DFT results

Task: estimate the DFT-PBEsol result for ZnSc2ZrN4 (I-4).
Answer: lowest optical phonon frequency at Γ (imaginary shown as negative) 160.5 cm⁻¹

Task: estimate the v2-sregTM result for Zr$_2$Fe$_2$Al (Immm) (+3% uniaxial strain parallel to [100]).
Answer: density of electronic states g(E) within roughly 0.2 eV on either side of the Fermi level 0.698 states/eV per atom

Task: estimate the AK13 result for Ba6HfO8 (Fm-3m) (at 1 GPa).
Answer: average electronic part of the relative permittivity 3.450, long-wavelength index of refraction (isotropic average) 1.857 and linear birefringence (e-ray index minus o-ray index) 0.000

Task: estimate the DFT-HSE06 result for Zn$_3$STe$_2$ (P3m1).
Answer: calculated E$_g$ 1.37 eV

Q: What does vdW-DF2 give for V$_2$MoCr (Cmmm)?
A: The volume per atom is 14.2 Å³ per atom.

Q: What does r2SCAN+rVV10 give for InAl3AsSb3 (R3m)?
A: The m$_e$* is 0.09 m0.

Task: estimate the DFT-HSE06 result for YRh$_2$Sn (I4/mmm) (under +4.5% shear between [110] and [001]).
Answer: density of electronic states g(E) within roughly 0.2 eV on either side of the Fermi level 0.261 states/eV per atom, average v$_F$ 7.590 10⁵ m/s, E$_{strain}$ 7.875 meV atom⁻¹ and shearing stress (τ) 3.214 GPa

Task: estimate the DFT-HSE06 result for TiLi$_2$ (P6/mmm).
Answer: single-crystal elastic constant C13 14.89 GPa, single-crystal elastic constant C33 112.5 GPa, single-crystal elastic constant C44 9.76 GPa, Poisson's ratio from the Hill-averaged bulk and shear moduli 0.278, isotropic aggregate V$_P$ 5.614 km s⁻¹ and v$_t$ (polycrystal) 3.112 km s⁻¹

Task: estimate the PET-MAD-S 1.6 (machine-learned potential) result for ordered Mg$_{0.4}$Cd$_{0.4}$Hg$_{0.2}$Te (R3m) (under 3 GPa pressure).
Answer: volume per atom 32.3 Å³ per atom

Q: What does DFT-PBEsol give for Ti$_2$WPt (Fm$\bar{3}$m)?
A: The volume per atom is 15.1 Å³ per atom.

Q: What does DFT-PBEsol give for Li3MoO3F3 (R3) (+2% biaxial strain in the (0001) plane) (remark: without LO-TO splitting)?
A: The top zone-centre optical mode is 908 cm⁻¹.

Task: estimate the PET-MAD-S 1.6 (machine-learned potential) result for Ir$_3$Al$_5$ (P2/m).
Answer: G$_{Hill}$ 61.12 GPa, Young's modulus (Voigt–Reuss–Hill average) 158.4 GPa, Poisson's ratio from the Hill-averaged bulk and shear moduli 0.296, isotropic aggregate V$_P$ 4.716 km s⁻¹, v$_t$ (polycrystal) 2.540 km s⁻¹ and Debye characteristic temperature from elastic data 337.9 K

Task: estimate the r2SCAN+SOC result for AuAgCl$_6$ (P312).
Answer: calculated E$_g$ 0.24 eV

Q: What does DFT-PBEsol give for ordered Fr$_3$SeI$_{0.5}$Br$_{0.5}$ (P$\bar{6}$m2) ((0001) biaxial strain, ε = -1%)?
A: The E$_{strain}$ is 0.552 meV atom⁻¹ and the mean in-plane stress σ$_∥$ (positive = tensile) is -0.152 GPa.

As measured, unstrained Ti3N4 (phase not stated) has an optical gap of 0.93 eV.
Task: estimate the vdW-DF-cx result for Ti$_3$N$_4$ (trititanium tetranitride) (R$\bar{3}$m) (in the Zr$_3$N$_4$ lattice).
Answer: calculated E$_g$ 0.00 eV

Task: estimate the DFT-PBEsol result for Lu$_2$ZnTiO$_6$ (R$\bar{3}$).
Answer: static ε$_r$ 33.1

Measurements on PbO (P4/nmm) find a volume of 19.64 Å³/atom (diffraction).
Task: estimate the rVV10 result for α-PbO (P4/nmm).
Answer: volume per atom 20.8 Å³ per atom

Task: estimate the EAM (force field) result for W (wolfram) (Pm$\bar{3}$n) (+1% uniaxial strain parallel to [110]) (remark: without LO-TO splitting).
Answer: top zone-centre optical mode 208 cm⁻¹

Task: estimate the DFT-r2SCAN result for ordered SnGe$_{1.5}$Si$_{0.5}$N$_4$ (R3m) (+0.75% uniaxial strain parallel to [0001]) (remark: without LO-TO splitting).
Answer: top zone-centre optical mode 898 cm⁻¹

Task: estimate the DFT-HSE06 result for MgMn6Se5Te2 (R3m) (on the lattice of MgZn6Se5Te2).
Answer: highest spin moment of any atom 4.556 μ_B

Experimentally, RuAl2 (Fddd) has a density of 6.206 g/cm³ (X-ray).
Task: estimate the DFT-r2SCAN result for RuAl$_2$ (Fm$\bar{3}$m).
Answer: density 5.217 g/cm^3, ⟨d$_{NN}$⟩ 2.521 Å, lattice parameter along the a axis 5.822 Å and average Ru-site bond length (8 nearest neighbors) 2.521 Å

Q: What does HISS give for BaZn (P4/mmm) (in the BaMg lattice)?
A: The calculated E$_g$ is 0.00 eV.

Task: estimate the DFT-HSE06 result for ordered Hf$_{0.2}$Zr$_{0.8}$Se$_2$ (P$\bar{3}$m1).
Answer: calculated E$_g$ 0.98 eV

Q: What does LAK give for Li$_5$H$_4$F (R$\bar{3}$m) (remark: doubtful: it includes the strain energy of another functional's geometry)?
A: The formation energy from the elements is -1.02 eV/atom.